DFT results

| Compound | Symmetry | Case | experimental value | Functional | Remark | Highest Γ-point phonon frequency [cm^-1] |
|---|---|---|---|---|---|---|
| B$_2$PSb | No. 160 | +3% biaxial strain in the (0001) plane, other dimensions held | - | rev-vdW-DF2 | without LO-TO splitting | 718 |
| TaP | I41md | at 4 GPa | TaP (I41md) at ambient pressure: highest zone-centre phonon 411 cm⁻¹ (single crystal, Raman at room temperature) | DFT-PBEsol | without LO-TO splitting | 418 |
| In-Pd compound InPd | No. 187 | - | - | DFT-r2SCAN | without LO-TO splitting | 192 |
| zincblende boron phosphide | No. 216 | at 5 GPa | BP (zinc blende, F-43m) at ambient pressure: highest zone-centre phonon 794 cm⁻¹ (300 K, Raman scattering) | PET-OMAD-S (machine-learned potential) | without LO-TO splitting | 817 |